Benchmark for InSb3F18 (P-3c1)

Volume
- calculated, r2SCAN+rVV10: 13.34 Å³/atom
- calculated, r²SCAN: 14.16 Å³/atom
- measured: 14.25 Å³/atom (200 K, diffraction)